* tetragonal chromium niobate (CrNbO$_{4}$) in I4$_{1}$md, tetragonal: r2SCAN meta-GGA G 107 GPa, Young's modulus (Y) 277 GPa [measured: CrNbO4 (alloy, P42/mnm): shear modulus = 100 GPa, Young's modulus = 253 GPa]
* tetragonal BaLa$_{2}$Se$_{4}$ in I$\bar{4}$2d, tetragonal: r2SCAN meta-GGA G 29 GPa, Young's modulus (Y) 73 GPa